Simulation summary

We ran DFT-HSE06 on Ca<sub>2</sub>BiInS<sub>5</sub> (Cmc2<sub>1</sub>) and found that its volume is 23.6 Å³/atom.

When plumbic oxide (PbO<sub>2</sub>) (I4<sub>1</sub>/amd) (under biaxial strain of +2% in the (100) plane) is calculated with optPBE-vdW, the volume is 17.3 Å³/atom. Measurements on unstrained PbO2 (P42/mnm) find a volume of 13.88 Å³/atom (diffraction).

We ran PET-OMAD-S (machine-learned potential) on NiPtBi<sub>3</sub> (P2<sub>1</sub>/m) (at 4 gigapascals) and found that its volume is 21.8 Å³/atom.

When TiVNi<sub>2</sub>Si<sub>4</sub> (I4/mmm) is calculated with DFT-PBEsol, the volume is 12.0 Å³/atom.

We ran rMS-RPBEl on Cs2Sr2PAs (P4mm) (-2.25% biaxial strain in the (001) plane) and found that its volume is 41.6 Å³/atom.

When Mg<sub>2</sub>HfGeO<sub>6</sub> (R3) (R3 atomic arrangement with 54% mixed pairs) is calculated with DFT-r2SCAN, the volume is 10.4 Å³/atom.

We ran PET-MAD-S 1.6 (machine-learned potential) on Ti6O (P-31m) (-1.2% biaxial strain in the (11-20) plane) and found that its volume is 15.2 Å³/atom. In the lab, unstrained Ti6O (P-31m) shows a volume of 15.43 Å³/atom (diffraction).

When ordered In<sub>0.625</sub>Ga<sub>0.375</sub>Te (Pm) is calculated with DFT-PBEsol, the volume is 27.7 Å³/atom.

When titanite-type CaGe2O5 (C2/c) (+1.2% biaxial strain in the (100) plane) is calculated with PET-OMat-S+D3(BJ) (machine-learned potential), the volume is 11.8 Å³/atom. In experiments on unstrained CaGe2O5 (P1), the volume is 11.28 Å³/atom (diffraction).

We ran DFT-PBEsol on L12 CoPt<sub>3</sub> (+1.5% [110] uniaxial strain) and found that its volume is 14.1 Å³/atom. Measurements on unstrained CoPt3 (Pm-3m) find a volume of 14.06 Å³/atom (diffraction).

We ran SevenNet-0 (machine-learned potential) on Pt<sub>2</sub>Si<sub>3</sub> (P-3m1) and found that its volume is 16.0 Å³/atom.

When manganese(II) selenate (MnSeO<sub>4</sub>) (Cmcm) (under biaxial strain of -0.75% in the (001) plane) is calculated with CHGNet 0.3.0 (machine-learned potential), the volume is 13.8 Å³/atom. When unstrained MnSeO4 (Pnma) is measured, the volume is 13.39 Å³/atom (diffraction).

We ran DFT-r2SCAN on Sn<sub>2</sub>CrTe<sub>2</sub>F<sub>2</sub> (P-4m2) (remark: not the ground state) and found that its volume is 23.3 Å³/atom.

When Co4CuSe8 (F-43m) is calculated with GAM, the volume is 20.3 Å³/atom.

We ran MACE-MPA-0 (machine-learned potential) on Cd2Sn2SiO8 (C2/m) and found that its volume is 13.4 Å³/atom.

When silver indium ditelluride (AgInTe<sub>2</sub>) (I-42d) (under biaxial strain of -0.5% in the (100) plane) is calculated with DFT-r2SCAN, the volume is 33.9 Å³/atom. In the lab, unstrained AgInTe2 (I-42d) shows a volume of 33.02 Å³/atom (diffraction).

We ran DFT-r2SCAN on Zr<sub>6</sub>RuGa<sub>2</sub> (P-62m) and found that its volume is 20.3 Å³/atom.

We ran DFT-r2SCAN on PdCu<sub>2</sub>Te<sub>6</sub> (P-31m) and found that its volume is 24.1 Å³/atom.

When MgCdSc<sub>3</sub>Ag (I4/mmm) is calculated with DFT-r2SCAN, the volume is 21.5 Å³/atom.

We ran vdW-DF-cx on Tl2PdF3Br (Amm2) and found that its volume is 22.0 Å³/atom.

We ran MACE-MPA-0 (machine-learned potential) on Co<sub>5</sub>Pd (P-3m1) and found that its volume is 11.8 Å³/atom.

When Ti<sub>5</sub>WMn<sub>4</sub> (P4/mmm) (at 4 gigapascals) is calculated with MACE-MPA-0 (machine-learned potential), the volume is 13.5 Å³/atom.

When Fe<sub>6</sub>BSi<sub>2</sub> (P-62m) (under biaxial strain of +3% in the (0001) plane) is calculated with DFT-HSE06, the volume is 11.4 Å³/atom.

We ran PET-OMAD-S+D3(BJ) (machine-learned potential) on C<sub>6</sub>N<sub>6</sub>O<sub>3</sub> (P2<sub>1</sub>) (at 4 gigapascals) and found that its volume is 10.5 Å³/atom.